tetragonal Fe₂CoGe (space group P4/mmm, no. 123) (-0.5% equibiaxial strain in (100)) was studied in HSE06 hybrid DFT, where its DOS near E_F (about ±0.2 eV) equals 0.266 states/eV per atom, its electron spin polarization in an energy window around E_F equals -13.20 %, its maximum atom-resolved spin moment equals 3.213 μB, its energy difference ΔE with respect to the unstrained lattice equals 0.347 meV per atom and its mean in-plane stress σ_∥ (positive = tensile) equals -0.964 GPa.
Within r2SCAN meta-GGA, orthorhombic ordered Hf₀.₅Zr₀.₅O₂ (space group Cmmm, no. 65) is found to have a cell parameter a of 6.842 Å, a unit-cell parameter b of 6.858 Å, a cell length c of 3.233 Å, a D_calc of 7.307 g/cm^3, a mean nearest-neighbour distance of 2.085 Å and a shortest Hf–neighbor distance in the first coordination shell of 2.077 Å.
Within DFT (PBEsol), zinc-blende ZnSe (space group F-43m) (+3% uniaxial strain along [001]) is found to have a lowest zone-centre optic mode frequency (negative when imaginary) of 204.7 1/cm.
Within PET-MAD-S 1.6 (machine-learned potential), tetragonal TiPtAuCu (space group I4̄m2, no. 119) is found to have a bulk modulus B_0 of 171 GPa.
Within DFT (PBEsol), tetragonal Lu₃Ni₂Au (space group P4/mmm, no. 123) is found to have a V/N of 18.5 Å³ per atom.
β-PbO was studied in SCAN+rVV10, where its ΔH_f equals -1.21 eV per atom. As measured, it has a formation enthalpy of -217 kJ/mol, or -1.12 eV/atom (β, orthorhombic).
cubic ZrCoNi₄ (space group F4̄3m, no. 216) (P = 2.5 GPa) was studied in EAM (force field), where its V/N equals 12.0 Å³ per atom.
Within DFT-LDA, rhombohedral ordered In₀.₂₅Al₀.₇₅As₀.₅Sb₀.₅ (space group R3m, no. 160) is found to have a conduction-band effective mass of 0.08 m_e.
Within HSE06 hybrid DFT, monoclinic In₂GeI₄ (space group C2/m, no. 12) is found to have a calculated lowest direct bandgap of 1.279 eV.
Within HLE17, rhombohedral Cu₃NbSeTe₃ (space group R3m, no. 160) is found to have a conduction-band effective mass of 1.13 m_e.
monoclinic Tl₂SnZn₂Te₄ (space group C2/m, no. 12) was studied in PET-OMAD-S (machine-learned potential), where its V/N equals 30.0 Å³ per atom.
tetragonal Ta₅Cr (space group P4/mmm, no. 123) was studied in r2SCAN meta-GGA (remark: without LO-TO splitting), where its maximum zone-center phonon frequency (no LO-TO splitting) equals 227 1/cm.
Within HSE06 hybrid DFT, 15R-SiC (P = 20 GPa) is found to have a calculated E_g of 2.87 eV. When SiC (15R, R3m) at ambient pressure is measured, the band gap is 2.9 eV (indirect).
YP5 (space group P21/m) (+1.6% uniaxial strain along [010], other dimensions held) was studied in r2SCAN meta-GGA, where its lowest zone-centre optic mode frequency (negative when imaginary) equals 101.8 1/cm.
orthorhombic ordered Cs₀.₅Rb₁.₅CoO₂ (space group Amm2, no. 38) was studied in DFT (PBEsol), where its maximum atom-resolved spin moment equals 2.129 μB.
Within DFT (PBEsol), CsAcF4 (space group P4/mmm) (+1% uniaxial strain along [001]) (remark: without LO-TO splitting) is found to have a maximum zone-center phonon frequency (no LO-TO splitting) of 347 1/cm.
cubic MgScCuZn (space group F4̄3m, no. 216) was studied in DFT-LDA, where its DOS near E_F (about ±0.2 eV) equals 0.552 states/eV per atom and its average band velocity magnitude at E_F equals 5.255 10⁵ m/s.
Within DFT (PBEsol), tetragonal ordered AlAs₀.₂₅Sb₀.₇₅ (space group I4̄2m, no. 121) is found to have a hole conductivity effective mass (directional harmonic mean) of 0.185 m_e, a modulus of rigidity (Hill average) of 31.10 GPa, an E_Hill of 79.08 GPa, a C11 of 86.40 GPa, a C12 of 43.27 GPa and a C13 of 43.43 GPa.
Within HSE06 hybrid DFT, monoclinic YHOSe (space group P2₁/m, no. 11) (-1.5% equibiaxial strain in (001)) is found to have a maximum first-shell Se–neighbour separation r_max of 2.953 Å and a perpendicular strain ε_⊥ along the (001) normal of 1.278 %.
Within DFT-LDA, CdSe (space group P42/mnm) (on the lattice of CdS) is found to have a calculated lowest direct bandgap of 0.686 eV. In the lab, unstrained CdSe (P63mc) shows a band gap of 1.7 eV (300 K).
Within DFT (PBEsol), rhombohedral ordered Cd₀.₂₅Zn₀.₇₅Se₀.₇₅Te₀.₂₅ (space group R3m, no. 160) (with the lattice vectors of MgZn₃Se₃Te) (remark: without LO-TO splitting) is found to have a maximum zone-center phonon frequency (no LO-TO splitting) of 237 1/cm.
monoclinic InGa₂BSb₄ (space group Pm, no. 6) (+2% equibiaxial strain in (001)) was studied in MS-B86bl (remark: doubtful: the average over energy may be far from the value at the Fermi level itself, and can even change the other way), where its DOS near E_F (about ±0.2 eV) equals 0.059 states/eV per atom.
Ru2Rh (space group P63/mmc) was studied in HSE06 hybrid DFT, where its DOS near E_F (about ±0.2 eV) equals 0.785 states/eV per atom.
trigonal InGa₅Bi₆ (space group P3m1, no. 156) (with the lattice vectors of InGa₅Sb₆) was studied in MACE-MPA-0+D3(BJ) (machine-learned potential) (remark: without LO-TO splitting), where its maximum zone-center phonon frequency (no LO-TO splitting) equals 208 1/cm.
Within DFT (PBEsol), Zn2SnSiSbP3 (space group P1) is found to have a V/N of 22.3 Å³ per atom.
cubic Ag₃BiSe₄ (space group P4̄3m, no. 215) was studied in AM05, where its ΔH_f equals 0.00 eV per atom.
Within r2SCAN-L, cubic Ta₃Rh (space group Pm3̄n, no. 223) is found to have a ΔH_f of -0.31 eV per atom.
Ir4P4TeSe3 (space group R3) was studied in DFT (PBEsol), where its V/N equals 16.7 Å³ per atom.
Within r2SCAN+rVV10, tetragonal CeNI (space group P4/nmm, no. 129) is found to have a ΔH_f of -1.93 eV per atom.
Within OFR2, orthorhombic CoAsS (space group Pmn2₁, no. 31) is found to have a V/N of 14.5 Å³ per atom. Experimentally, CoAsS (Pca21) has a volume of 14.49 Å³/atom (diffraction).
Within r2SCAN meta-GGA, tetragonal ordered Cd₀.₅Hg₀.₅Se (space group I4̄2d, no. 122) is found to have a modulus of rigidity (Hill average) of 14.36 GPa, an E_Hill of 39.38 GPa, a C11 of 61.37 GPa, a C12 of 45.65 GPa and a C13 of 45.78 GPa.
tetragonal ZnPtAl₅ (space group P4/mmm, no. 123) (with the lattice vectors of MgPtAl₅) was studied in DFT (PBEsol), where its DOS near E_F (about ±0.2 eV) equals 0.381 states/eV per atom.